{"formula": "MoPd2 (110)", "sg": "No. 63", "case": "t_film = 8.3 Å", "xc": "SOGGA", "density of states N(E) averaged over approximately E_F ± 0.2 eV [states/eV per atom]": 1.071}
{"formula": "Na3Li3Zn2NiO6", "sg": "No. 157", "xc": "MACE-MPA-0 (machine-learned potential)", "mean atomic volume [Å^3/atom]": 11.2}
{"formula": "In2HfO5", "sg": "Cmcm", "case": "(001) surface, 16.1 Å film", "xc": "HSE06", "electron affinity [eV]": 3.20}
{"formula": "CsK3Sc4Te8", "sg": "No. 44", "xc": "PBEsol", "remark": "doubtful", "average electron effective mass [m_e]": 0.60}
{"formula": "ScAl2CNO", "sg": "No. 166", "case": "Lu substituting for Sc (Lu_Sc) (next to 6 C), substituted fraction x = 1/6", "xc": "r2SCAN+rVV10", "remark": "doubtful: it includes the strain energy of another functional's geometry", "substitution energy E_sub [eV]": 0.43}
{"formula": "Cd3ZnSTe3 (11-20)", "sg": "No. 160", "case": "t_film = 4.4 Å", "xc": "LDA", "electron affinity [eV]": 3.54}
{"formula": "LaAlNb2O8", "sg": "No. 3", "xc": "HSE06", "remark": "doubtful", "average electron effective mass [m_e]": 3.77}
{"formula": "NbWRuCo5", "sg": "No. 25", "case": "neutral Nb vacancy (V_Nb), 32-atom supercell", "xc": "HSE06", "density of states N(E) averaged over approximately E_F ± 0.4 eV [states/eV per atom]": 0.430}
{"formula": "Pb2SnS3", "sg": "Pmmn", "case": "(010) surface, 12.4 Å film", "xc": "HSEsol", "computed lowest direct bandgap [eV]": 1.123}
{"formula": "CrPt6Sb", "sg": "No. 123", "case": "neutral Cr-on-Sb antisite (Cr_Sb), 32-atom supercell", "xc": "r2SCAN", "density of states N(E) averaged over approximately E_F ± 0.4 eV [states/eV per atom]": 0.936, "spin polarisation of the electronic states near the Fermi level [%]": 44.60, "total magnetic moment per cell [μB]": 18.04, "largest on-site spin moment [μB]": 3.426}
{"formula": "PbCdSe2", "sg": "No. 186", "xc": "PET-OMat-S (machine-learned potential)", "E_form [eV atom⁻¹]": -0.51}
{"formula": "TaNO", "sg": "I41md", "case": "(100) surface, 7.8 Å film", "xc": "r2SCAN", "computed lowest direct bandgap [eV]": 2.389, "lab value": "bulk TaNO (C2/m): smallest direct gap = 2.59 eV (powder, optical)"}
{"formula": "MgLaZn", "sg": "No. 189", "xc": "v2-sregTM", "computed E_g [eV]": 0.00}
{"formula": "digallium pentatelluride", "sg": "No. 36", "case": "nanosheet, 1 monolayer", "xc": "GLLB-SC", "computed E_g [eV]": 1.68, "lab value": "Ga2Te5 (I4/m): smallest direct gap = 1.36 eV (film, optical absorption corrected for scattering)"}
{"formula": "Fe6GeSi", "sg": "No. 123", "case": "Mn substituting for Fe (Mn_Fe) (next to 8 Fe and 4 Ge), substituted fraction x = 1/24", "xc": "PBEsol+DMFT", "largest local d moment surviving at long times in the paramagnet [μB]": 2.372, "maximum short-time (τ = 0) d-shell moment [μB]": 2.865}
{"formula": "Ag4CdGe2S7", "sg": "No. 9", "case": "Br substituting for S (Br_S) (site 6 of 7), substituted fraction x = 1/14", "xc": "PET-OMat-S (machine-learned potential)", "substitution energy E_sub [eV]": 0.20}